Simulation summary

indium aluminum oxide (InAlO₂) in No. 166, lattice parameters set to HgAlO₂ values by GGA-PBEsol => calculated electronic band gap 0.00 eV
CaAl2SnO6 in R-3, at 3 GPa by PBE0@PBE => calculated electronic band gap 6.73 eV
monoclinic InSe by GW (G0W0 from LDA) => calculated electronic band gap 1.46 eV; vs experiment: InSe (phase not stated): band gap 1.23 eV (single crystal, 298 K, indirect)
strontium calcium titanium oxide (SrCaTi₂O₆) in No. 123 by DFT-LDA => calculated electronic band gap 1.81 eV
willemite-II Si3N4 in I-43d, -2.4% uniaxial strain along [111] by HSE06@PBE => calculated electronic band gap 5.33 eV; vs experiment: unstrained Si3N4 (amorphous): band gap 5.0 eV (approximate value)
monoclinic NaOH in P21/m by HSE06@PBE => calculated electronic band gap 4.58 eV
silver yttrium oxide (AgYO₂) in No. 166 by GGA-PBEsol => calculated electronic band gap 1.13 eV
hafnium oxide (HfO₂) in No. 61, (001) in-plane biaxial strain of +0.8% by HSE06@PBE => calculated electronic band gap 5.81 eV; vs experiment: HfO2 (phase not stated): band gap 6.0 eV (gate oxide)
cadmium zinc telluride (Cd₂ZnTe₃) in No. 119 by PBE+D3(BJ) => calculated electronic band gap 0.82 eV
GeMg₄O₈Si in No. 156, uniaxial [0001] strain of +1.6%, laterally clamped by GGA-PBEsol => calculated electronic band gap 3.76 eV
maricite-type MnNaO₄P by GGA-PBEsol (remark: not the ground state) => calculated electronic band gap 1.94 eV; vs experiment: band gap 5.18 eV (powder, UV-vis absorption)
γ-O₂Te, uniaxial [100] strain of +2.4%, laterally clamped by HSE06@PBE => calculated electronic band gap 4.07 eV; vs experiment: O2Te (P41212): optical gap 3.69 eV (from a Tauc plot for an indirect gap, at room temperature, by diffuse reflectance, on a powder)
rubidium lanthanum sulfide (RbLaS₂) in No. 166, (10-10) in-plane biaxial strain of -1.2% by HSE06@PBE => calculated electronic band gap 3.48 eV; vs experiment: RbLaS2 (R-3m): band gap 3.84 eV (doped, band edge in photoluminescence excitation)
Sc2Ga2SbN5 in I-4m2, on the lattice of Sc2Ga2AlN5 by GGA-PBEsol => calculated electronic band gap 0.00 eV
antifluorite K₂Se in No. 225 by GW (G0W0 from PBEsol) => calculated electronic band gap 3.60 eV
trigonal Se, (0001) in-plane biaxial strain of -1% by HSE06@PBE => calculated electronic band gap 0.91 eV; vs experiment: unstrained Se (P3121): band gap 1.8 eV (0 K)
F₆NaP in No. 225 by PBE0@PBE => calculated electronic band gap 10.49 eV
Ir2Co3Ni in C2/m by DFT-LDA => calculated electronic band gap 0.00 eV
lead zirconium oxide (PbZrO₃) in No. 38, under biaxial strain of +3% in the (001) plane, other dimensions fixed by GGA-PBEsol => calculated electronic band gap 2.62 eV
Ga6P3AsSb2 in Pm by GGA-PBEsol => calculated electronic band gap 0.00 eV
TiTaAl₆ intermetallic in No. 123 by GGA-PBEsol => calculated electronic band gap 0.00 eV
wurtzite MgTe in P63mc, +2.4% biaxial strain in the (0001) plane, other dimensions held by PBE0@PBE => calculated electronic band gap 3.65 eV; vs experiment: unstrained MgTe (β, wurtzite, P63mc): band gap 3.49 eV (direct)
BiS₄SbSn, ultrathin sheet by LDA (VWN) => calculated electronic band gap 0.57 eV
magnesium mercury zinc sulfide (Mg₂Hg₃Zn₃S₈) in No. 156, under biaxial strain of +2% in the (0001) plane, other dimensions fixed by HSE06@PBE => calculated electronic band gap 1.25 eV